formula, space group, system, method, remark, result, experimental value
hexagonal Ru2IrNi, P-6m2, -, DFT (PBEsol), -, out-of-plane (c-axis) ρλ product 6.394 10⁻¹⁶ Ω m², -
YGa2Al3N6, Cm, -, r2SCAN meta-GGA, -, average volume per atom 11.9 Å3/atom, -
tetragonal Sr2HfTiO6, P4/mmm, -, DFT (PBE), -, formation enthalpy -3.25 eV atom⁻¹, -
PtAu, P-6m2, "+1% uniaxial strain along [0001], other dimensions held", PET-OMat-S (machine-learned potential), -, strain energy 1.162 meV atom⁻¹; axial stress under uniaxial loading (tensile positive) 2.183 GPa, -
ordered InSe0.5S0.5, -, 2D sheet, PBE+D3, doubtful, E_vac − E_VBM 6.14 eV, -
monoclinic ScAlO3, C2/m, -, DFT (PBE), -, calculated direct band gap 4.102 eV, -
orthorhombic Nb2Se5, Pmm2, -, MACE-MPA-0 (machine-learned potential), -, average volume per atom 27.0 Å3/atom, -
monoclinic Ni3Sn2Bi2, Cm, at 3 GPa, DFT (PBEsol), -, distance from bismuth to the furthest atom in its first coordination sphere 2.776 Å; volume strain εV -2.731 %, -
hexagonal BaLa3Sb3S, P-6m2, -, PET-OMat-S (machine-learned potential), -, C11 45.49 GPa; C12 55.75 GPa; C13 13.26 GPa; C33 85.51 GPa; C44 14.12 GPa, -
monoclinic LaTi2AlO6, Cm, on the lattice of LaTi2SbO6, DFT (PBEsol), -, calculated bandgap 0.00 eV, -
TaMo2ReS8, Imm2, -, PBE+D3(BJ), -, effective mass of electrons 0.76 m₀, -
monoclinic Ba2BiTaO6, -, -, MACE-MPA-0 (machine-learned potential), -, energy difference ΔE with respect to the R-3 phase -0.16 meV atom⁻¹, -
Li6ZnCl8, Fm-3m, -, DFT (PBEsol), doubtful, mh* (harmonic average over directions) 1.500 m₀, -
trigonal Ba2SrO3, P-3m1, -, SevenNet-l3i5 (machine-learned potential), -, arithmetic mean of the Voigt and Reuss shear moduli 39.49 GPa; Hill Young's modulus EH 100.3 GPa; C11 122.2 GPa; C12 46.51 GPa; C13 46.98 GPa; C33 131.8 GPa, -
tetragonal YNi2B2Si, I4/mmm, -, DFT (PBEsol), -, formation enthalpy -0.21 eV atom⁻¹, -
tetragonal Sr2TiRuO6, P4/mmm, +1.6% biaxial strain in the (001) plane, DFT (PBEsol), doubtful, spin polarisation in the vicinity of the Fermi level 13.12 %; largest atomic spin magnetic moment 0.278 Bohr magnetons, -
Au2PbPSb, Amm2, +1.5% biaxial strain in the (001) plane, WC, -, density of states N(E) averaged over approximately EF ± 0.2 eV 0.401 states/eV per atom, -
orthorhombic ZrSi3O8, Fmm2, "-3% uniaxial strain along [001], other dimensions held", DFT (PBE), -, effective mass of electrons 0.69 m₀, -
monoclinic La2Y2N3F3, Pm, -1.6% uniaxial strain along [001], DFT (PBE), -, average volume per atom 17.2 Å3/atom, -
tetragonal TaNb2WRu2, P4mm, -, SevenNet-l3i5 (machine-learned potential), -, average volume per atom 16.5 Å3/atom, -
trigonal PbSiC2, P3m1, -, DFT-LDA, -, formation enthalpy 0.87 eV atom⁻¹, -
Mn4ZnAl11, P4mm, -, DFT (PBE), -, a 3.803 Å; c-axis lattice parameter 15.66 Å, -
NiAg, Pm-3m, -, revPBE, doubtful, density of states N(E) averaged over approximately EF ± 0.2 eV 1.185 states/eV per atom; spin polarisation in the vicinity of the Fermi level -57.27 %, -
AgCuZn2, P4/mmm, +1.5% uniaxial strain along [110], MACE-MPA-0 (machine-learned potential), -, average volume per atom 14.6 Å3/atom, -
monoclinic ordered W0.5Mo0.5O3, P21/m, +2.25% biaxial strain in the (001) plane, rev-vdW-DF2, -, a 3.927 Å; lattice parameter b 3.822 Å; c-axis lattice parameter 13.76 Å; density ρ 6.049 g cm⁻³; mean nearest-neighbour (NN) spacing 1.792 Å; shortest bond length from W to its first coordination sphere 1.709 Å, -
GaTaO4, C2, -, HSE06@PBE, -, calculated bandgap 5.39 eV, "GaTaO4 (P2/c): band gap = 4.61 eV (powder, diffuse reflectance)"
orthorhombic YAgSTe, Pmm2, -1% biaxial strain in the (001) plane, DFT (PBEsol), doubtful: the gap is so narrow that the bands may be inverted, effective mass of electrons 0.58 m₀, -
γ-brass Ag5Zn8, -, +1.5% uniaxial strain along [111], DFT (PBEsol), -, average volume per atom 15.2 Å3/atom, unstrained Ag5Zn8 (I-43m): volume = 15.62 Å³/atom (diffraction)
WNb2, P-3m1, -, PET-OMAD-S (machine-learned potential), without LO-TO splitting, ω_max(Γ) 190 cm-1, -
hcp Ir, P63/mmc, "-3% biaxial strain in the (0001) plane, other dimensions held", DFT (PBE), without LO-TO splitting, ω_max(Γ) 214 cm-1, -
rhombohedral Ga7Te10, R32, at 8 GPa, r2SCAN meta-GGA, -, a 13.54 Å; c-axis lattice parameter 17.13 Å; density ρ 6.457 g cm⁻³; mean nearest-neighbour (NN) spacing 2.534 Å; shortest bond length from Te to its first coordination sphere 2.514 Å; distance from tellurium to the furthest atom in its first coordination sphere 2.617 Å, "Ga7Te10 (R32) at ambient pressure: a = 14.323, c = 17.855 Å (diffraction)"
YCl3, -, "2D sheet, -0.75% biaxial strain in its plane", HSE06@PBE, -, electron affinity χ 2.68 eV, -